* TaCo3 (space group P63/mmc), (0001) surface, 6.2 Å film: HSE06 hybrid DFT computed E_gap 0.00 eV
* wurtzite BP (space group P63mc): HSE06 hybrid DFT computed E_gap 1.67 eV [measured: BP (adamantine, F-43m): band gap 2.0 eV (300 K)]
* TaW (space group R3, no. 146): rSCAN computed E_gap 0.00 eV
* Ca3ZnTa4N4O8 (space group P-42m): r2SCAN50 computed E_gap 5.14 eV
* MgZn3O4 (space group Pmmm): HSE03 computed E_gap 2.85 eV [measured: MgZn3O4 (alloy, P63mc): band gap 3.83 eV (film, optical absorption)]
* SrAg2Bi2 (space group P4/nmm, no. 129): SG4 computed E_gap 0.00 eV
* (001) YAu2 surface (space group I4/mmm, no. 139), film 17.9 angstroms in thickness: r2SCAN meta-GGA computed E_gap 0.00 eV
* GdCuGa3 (space group I4mm), (100) surface, 6.1 Å film: HSE06 hybrid DFT computed E_gap 0.00 eV